{"compound": "ScPo", "space_group": "P63/mmc", "method": "r²SCAN", "volume [Å3/atom]": 28, "measured": "volume = 26.50 Å³/atom (diffraction)"}
{"compound": "(11-20) Cd2Zn2Se3Te surface", "space_group": "R3m, #160", "system": "film thickness 10.5 Å", "method": "HISS+SOC", "ionisation energy [eV]": 6.1}
{"compound": "(001) La5SiTe4 surface", "space_group": "I4/m, #87", "system": "film thickness 12.7 Å", "method": "HSE06", "remark": "doubtful: it includes the strain energy of another functional's geometry", "E_surf [J m⁻²]": 0.4}
{"compound": "Na4OI2", "space_group": "I4/mmm", "system": "(100) surface, 4.6 Å film", "method": "GGA-PBEsol", "ionisation energy [eV]": 4.4}
{"compound": "intermetallic Fe6Co3Pt4Ni3", "space_group": "Cmmm, #65", "system": "Ir substitutional on Co (next to 8 Fe and 4 Pt), sublattice concentration 1/6", "method": "r²SCAN", "a-axis lattice constant [Å]": 7.311, "b [Å]": 7.416, "unit cell dimension c [Å]": 7.476, "avg. dopant–NN distance (12 neighbors) [Å]": 2.683, "lattice volume change on a per-atom basis [%]": 1.009}
{"compound": "strontium calcium nickel sulfide Sr3Ca5Ni2S12", "space_group": "R32, #155", "method": "LDA", "remark": "doubtful: it includes the strain energy of another functional's geometry", "formation energy from the elements [eV/atom]": -1.8}
{"compound": "potassium lithium palladium chloride KLiPdCl6", "space_group": "P312, #149", "method": "LDA", "remark": "without LO-TO splitting", "highest Γ-point phonon frequency [cm-1]": 373}
{"compound": "hafnium titanium gallium carbide HfTiGaC", "space_group": "P-3m1, #164", "system": "Ge substitutional on C (next to 6 Ti), sublattice concentration 1/8", "method": "HSE06", "D(E) averaged from about 0.4 eV below to about 0.4 eV above EF [states/eV per atom]": 0.288}